Calculated properties

compound; symmetry; system; theory; remark; calculated bandgap energy [eV]; expt.
monoclinic Li2SnO3; -; -; DD-RSH-CAM with spin-orbit coupling; -; 6.8; -
Li2ZnSnS4; Pc, No. 7; start: r²SCAN; GW (G0W0 from r2SCAN); -; 4.0; band gap = 2.87 eV (powder, diffuse reflectance)
Cu4TiSe4; I-42m, No. 121; -; hybrid DFT (HSE06); -; 2.1; Cu4TiSe4 (cubic, sulvanite-related 2x2x2 superstructure, F-43c): band gap = 1.15 eV (film, spectroscopic ellipsometry)
Bi2(SeO3)2(SeO4); C2/c, No. 15; -; hybrid DFT (HSE06); -; 5.0; -
TmSc(BO3)2; R-3; -; DFT (r2SCAN); 4f levels left out; 5.1; -
cadmium thiogallate (CdGa2S4); -; -; hybrid DFT (HSE06); -; 3.3; band gap = 3.44 eV (defect chalcopyrite, 298 K)
pyrochlore Lu2V2O7; -; -; r2SCANh; -; 1.2; -
Gd2SnI2; P-3m1, No. 164; -; hybrid DFT (HSE06); -; 0.2; -
Ca2Ti3O8; C2/m; -; DD-RSH-CAM; -; 5.8; -
Rb3Y(BO3)2; P-3m1, No. 164; -; hybrid DFT (HSE06); -; 4.4; -
DyBiSe3; Pnma, No. 62; -; hybrid DFT (HSE06); 4f levels left out; 1.8; -
ordered Ge0.0625Si0.9375; P1, No. 1; -; hybrid DFT (HSE06); -; 1.1; -